Simulation summary

We ran LDA on ordered Al0.25Ga0.75Sb in P-43m and found that its formation energy referenced to the F-43m phases of AlSb and GaSb is 2.711 meV per atom.

When ordered Mg0.5Zn0.5VF5 in C2 is calculated with SCAN (remark: doubtful: it includes the strain energy of another functional's geometry), the formation energy referenced to the C2/c phases of MgVF5 and ZnVF5 is 0.364 meV per atom.

When a tellurium substitutional on antimony (site 3 of 4) in ordered InAs0.2Sb0.8 in R3m (25% Te-doped) is calculated with AM05, the electronic DOS in a window of about ±0.4 eV centered on the Fermi energy is 0.243 states/eV per atom.

We ran PBE on the (001) surface of WGeSi in C2/m (6.1-Å-thick slab) and found that its electronic DOS in a window of about ±0.2 eV centered on the Fermi energy is 0.655 states/eV per atom.

When a neutral hafnium antisite on the titanium site (site 1 of 2) in ordered Hf0.25Ti0.5Zr0.25S2 in P2/m (pure-element reservoirs, 24-atom supercell) is calculated with PBE+D3(BJ), the formation energy E_f is -0.87 eV.

When a neutral zirconium antisite on the molybdenum site in ZrMo2 in I41/amd (24-atom supercell at -0.8% (001) epitaxial strain) is calculated with r2SCAN, the electronic DOS in a window of about ±0.4 eV centered on the Fermi energy is 0.627 states/eV per atom.

When AlB2P2As in P3m1 is calculated with PBEsol, the E_form is -0.10 eV per atom.

We ran PBE+D3(BJ) on the (110) surface of BaSrBiCl in P4/mmm (13.2 Å film) and found that its conduction band minimum below the vacuum level is 2.82 eV.

We ran WC on the (11-20) surface of wurtzite aluminium phosphide (11.6-Å-thick slab) and found that its conduction band minimum below the vacuum level is 4.04 eV.

We ran EAM (force field) on TiMoAl6 in C2/m (remark: doubtful: it relaxed to a cell whose proportions differ from the given one's by over 8%; without LO-TO splitting) and found that its highest Γ-point phonon frequency is 281 cm⁻¹.

We ran r2SCAN on a chlorine substitutional on tellurium in PbCdSeTe in R3m (14.3% Cl-doped) and found that its lattice parameter a is 4.310 Å, its unit-cell edge length c is 21.29 Å, its ⟨d⟩ from the doped site to its 6 NNs is 3.171 Å and its ΔV_atom/V_atom is -0.489 %.

We ran PBEsol on the (10-10) surface of wurtzite mercuric selenide in P63mc (11.3-Å-thick slab) and found that its average distance from each atom to its closest neighbor is 2.610 Å, its distance between the top and bottom atomic planes of the slab is 9.254 Å and its minimum interatomic distance is 2.547 Å.

When a neutral Ga vacancy (site 1 of 4) in Ga4SeS3 in P3m1 (32-atom cell) is calculated with PBE+D3(BJ), the average nearest-neighbor outward relaxation at the defect site is -0.632 Å and the maximum host-atom displacement Δr_max is 1.816 Å.

We ran PBEsol on the (100) surface of ThCu2Si2 in P4/nmm (4.1-Å-thick slab) and found that its surface energy per unit area is 1.62 J/m2.

When the neutral nitrogen self-interstitial in TaNb2N3 in P-6m2 (pure-element reservoirs, 24-atom supercell) is calculated with PET-MAD-S 1.6 (machine-learned potential), the formation energy E_f is 4.58 eV.

We ran PBE+D3(BJ) on the (100) surface of ordered Mg0.5Zn0.5O in Pmn21 (5.0-Å-thick slab) (remark: doubtful: it includes the strain energy of another functional's geometry) and found that its surface energy per unit area is 1.58 J/m2.

We ran PBEsol on Al2In3P3Sb2 in Cm and found that its V/N is 26.6 A^3/atom.

When a neutral vacant titanium site in TiTaCN in R3m (cell size N_atoms = 28) is calculated with r2SCAN, the electronic DOS in a window of about ±0.4 eV centered on the Fermi energy is 0.245 states/eV per atom.

We ran PET-MAD-S 1.6 (machine-learned potential) on zinc-blende aluminum arsenide in F-43m and found that its E_form is -0.61 eV per atom. Measurements on it find a formation enthalpy of -27.8 kcal/mol, or -0.603 eV/atom (298 K).

We ran PBE on the (001) surface of BC8 silicon (6.7 Å film with H-terminated surfaces) and found that its conduction band minimum below the vacuum level is 3.65 eV.

When the neutral boron interstitial in FeCoNi in Imm2 (pure-element reservoirs, 27-atom supercell) is calculated with r2SCAN (remark: doubtful: it includes the strain energy of another functional's geometry), the formation energy E_f is 1.82 eV.

We ran PBEsol on the (001) surface of Fe (iron) in Fm-3m (8.5-Å-thick slab) (remark: doubtful) and found that its work function is 4.89 eV. Measurements on Fe (Im-3m) find a work function of 4.4 eV ((001) face, approximate value).

We ran MACE-MPA-0 (machine-learned potential) on Ga substituting for Fe in FeCo3 in P-6m2 (1 in 9) and found that its substitution energy E_sub is -0.84 eV.

When a sheet of alpha-tin monoselenide (2-layer) is calculated with HSE06@PBE, the conduction band minimum below the vacuum level is 3.37 eV. Experimentally, SnSe (orthorhombic (GeS-type, Pnma)) has an electron affinity of 4.03 eV ((100) face, photoemission plus optical absorption).

We ran PBE on the (010) surface of TaWO4 in Cmmm (14.2-Å-thick slab) (remark: doubtful) and found that its electronic DOS in a window of about ±0.2 eV centered on the Fermi energy is 0.446 states/eV per atom.

We ran PBE+D3(BJ) on In2NP in P3m1 and found that its calculated HOMO-LUMO gap is 0.000 eV.

When the (001) surface of Co5Ni in P2/m (12.0 Å film) is calculated with LDA (remark: doubtful: it includes the strain energy of another functional's geometry), the surface energy per unit area is 2.81 J/m2.

When Au4CuAgSn6 in P3m1 is calculated with PBEsol, the V/N is 21.8 A^3/atom.

We ran PBE0@PBE on the (110) surface of NaC (sodium carbide) in I41/acd (9.5-Å-thick slab) and found that its calculated band gap is 5.31 eV.

We ran HSE06@PBE on the (10-10) surface of InGaAlAs3 in P63mc (3.5 Å film) and found that its ionization energy is 5.55 eV.

When ZnSnBr6 in R3 is calculated with PBE+D3, the E_form is -0.93 eV per atom.

When a sheet of ordered VTa0.5Nb0.5As2Br2 is calculated with PBEsol (remark: doubtful), the work function is 4.00 eV.